Simulation summary

crystal  space group  experimental value  theory  remark  E_f [eV/atom]
BaPd2As2  C2/m  -  RPBE  -  -0.8
W2S3Se  P3m1  -  PET-OMat-S (machine-learned potential)  doubtful: it includes the strain energy of another functional's geometry  -0.7
CsAgF2  R-3m  -  r2SCAN+D3(BJ)  doubtful: it includes the strain energy of another functional's geometry  -2.0
Sr6Ru2MnO12  C2/m  -  PBE+U  -  -2.6
Ca2GaSn  Amm2  -  PBE+D3(BJ)  doubtful: it includes the strain energy of another functional's geometry  -0.6
CaLu2CrO6  R-3  -  revPBE  -  -2.8
CsLiI2  P-3m1  -  MACE-MPA-0 (machine-learned potential)  -  -1.4
LaAs3O8  Cm  -  TPSS  doubtful: it includes the strain energy of another functional's geometry  -1.6
Pt2PdNiSi4  Pm  -  PBE  doubtful: it includes the strain energy of another functional's geometry  -0.6
Ga2Al2Sb3As  Cm  -  PBE  -  -0.2
Zr4S5Te3  Pm  -  r2SCAN+rVV10  doubtful: it includes the strain energy of another functional's geometry  -1.5
Cu6InBi  Pmm2  -  PET-OMat-S (machine-learned potential)  -  0.1
Pb3TiF10  Pmmm  -  LDA  doubtful: it includes the strain energy of another functional's geometry  -2.7
TiPt2SeTe5  P3m1  -  MACE-MPA-0 (machine-learned potential)  doubtful: it includes the strain energy of another functional's geometry  -0.5
monoclinic HfO2  P2_1/c  formation enthalpy -1145 kJ/mol (298 K, Barin thermochemical tables)  PBEsol  -  -3.6
NaAgO  I4/mmm  -  PBE+D4  -  -0.8